CdHgS3Zn (#156), -1.2% biaxial strain in the (0001) plane by SevenNet-0 (machine-learned potential) → average volume per atom 24.1 Å^3/atom
Ag (Fm-3m), at 4 GPa by PBEsol → average volume per atom 16.1 Å^3/atom [measured: Ag (Fm-3m) at ambient pressure: volume 17.05 Å³/atom (293 K, diffraction)]
GaP by GFN1-xTB (tight binding) → average volume per atom 22.5 Å^3/atom [measured: volume 20.24 Å³/atom (diffraction)]
C2NbSi2Ti3 (#25), +1% biaxial strain in the (010) plane by PBEsol → average volume per atom 13.7 Å^3/atom
Cl4CuGa (#10) by PBE+D3(BJ) → average volume per atom 21.0 Å^3/atom [measured: Cl4CuGa (P-42c): volume 24.90 Å³/atom (288 K, diffraction)]
cubic perovskite O3SrTi, +1.2% uniaxial strain along [111] by PBEsol → average volume per atom 11.9 Å^3/atom [measured: unstrained O3SrTi (Pm-3m): volume 11.91 Å³/atom (diffraction)]
PbSe2Sn (#166) by PBEsol+SOC → average volume per atom 27.2 Å^3/atom
Cd3HgS2Te2 (#156) by PBEsol → average volume per atom 29.5 Å^3/atom
AuBiSSe (#160), at 3 GPa by SevenNet-l3i5 (machine-learned potential) → average volume per atom 29.1 Å^3/atom
GeMgO4Zn2 (#156) by MACE-MPA-0 (machine-learned potential) → average volume per atom 13.4 Å^3/atom
BrCaCsI2 (#47), +1% biaxial strain in the (001) plane by PBEsol → average volume per atom 41.5 Å^3/atom
AgC2ZnZr (#119), -1.6% biaxial strain in the (001) plane by PBEsol → average volume per atom 18.2 Å^3/atom
HfWO5 (Pmm2), -1% biaxial strain in the (001) plane by MACE-MPA-0 (machine-learned potential) → average volume per atom 14.5 Å^3/atom
As2CoHgO7 (#15) by PBE+U → average volume per atom 15.7 Å^3/atom
PdSi (#198) by PBE → average volume per atom 14.5 Å^3/atom [measured: PdSi (Pnma): volume 14.51 Å³/atom (diffraction)]
BrNiPZn (#160) by rev-vdW-DF2 → average volume per atom 17.0 Å^3/atom